Computed values

We ran PET-OMat-S+D3(BJ) (machine-learned potential) on BiTeCl (P6₃mc) (+3% biaxial strain in the (0001) plane) and found that its volume is 33.4 A^3/atom.

When Os₂FeSn (Fm3̄m) is calculated with PBEsol, the volume is 14.8 A^3/atom.

We ran MACE-MPA-0 (machine-learned potential) on Mg2Hg2Se3Te (Pm) and found that its volume is 30.6 A^3/atom.

When TiSn₃S₄Te₄ (R3m) (-2.4% biaxial strain in the (0001) plane) is calculated with PET-OMat-S (machine-learned potential), the volume is 28.2 A^3/atom.

When CrNb₂CN₂ (Immm) (+2.4% biaxial strain in the (001) plane) is calculated with PBEsol, the volume is 10.3 A^3/atom.

When Sc₂InGaO₆ (R3) (R3 order with 75% unlike pairs) is calculated with MACE-MPA-0 (machine-learned potential), the volume is 11.8 A^3/atom.

We ran PBE on AuNiCd₂Pb₂ (F222) and found that its volume is 22.4 A^3/atom.

We ran PBEsol on Pt₃Pd (Cmmm) (-0.5% uniaxial strain along [100]) and found that its volume is 14.9 A^3/atom.

When D019 Ti₃Sn is calculated with optB88-vdW, the volume is 17.9 A^3/atom.

When Al2PAs (P3m1) is calculated with CHGNet 0.3.0+D3(BJ) (machine-learned potential), the volume is 21.3 A^3/atom.

We ran MACE-MPA-0+D3(BJ) (machine-learned potential) on ordered Sc₀.₈Al₀.₂N (R3̄m) (+1% biaxial strain in the (0001) plane) and found that its volume is 10.8 A^3/atom.

When CdHgZnSe₃ (C222₁) is calculated with PET-OMat-S (machine-learned potential), the volume is 28.0 A^3/atom.

We ran rVV10 on WRe₃O₁₂ (Pmm2) and found that its volume is 12.6 A^3/atom.

When Mg2ZnO3 (P-3m1) (-1% uniaxial strain along [0001]) is calculated with r2SCAN, the volume is 9.4 A^3/atom.

We ran SCAN on PbFCl (P6₃/mmc) (-0.5% uniaxial strain along [0001]) and found that its volume is 20.5 A^3/atom. Experiment gives unstrained PbFCl (P4/nmm) a volume of 20.31 Å³/atom (diffraction).

When NbWMo2Se8 (P-6m2) (+1.5% uniaxial strain along [1-100]) is calculated with rev-vdW-DF2, the volume is 21.0 A^3/atom.

We ran PBEsol on GaAl₂ (I4/mmm) and found that its volume is 16.5 A^3/atom.

When Hf₂SnSe₆ (Immm) (at 1 GPa) is calculated with MACE-MPA-0 (machine-learned potential), the volume is 23.6 A^3/atom.

When VMn3O8 (Pmmm) is calculated with PBE, the volume is 9.6 A^3/atom.

We ran PBEsol on Hf₂ZrTiO₈ (Cm) (at 2 GPa) and found that its volume is 13.2 A^3/atom.

When cubic perovskite CsCaF3 (Pm-3m) is calculated with PET-MAD-S 1.6 (machine-learned potential), the volume is 18.4 A^3/atom.

When PbFeO₂ (P4/mmm) is calculated with PW91 (remark: doubtful), the volume is 14.3 A^3/atom.

When PtPdGeSi (Pmn2₁) (-1% uniaxial strain along [001]) is calculated with PBE, the volume is 15.9 A^3/atom.

When AuInO₂ (P6₃/mmc) (+1.2% uniaxial strain along [11-20]) is calculated with PET-OMat-S (machine-learned potential), the volume is 15.5 A^3/atom.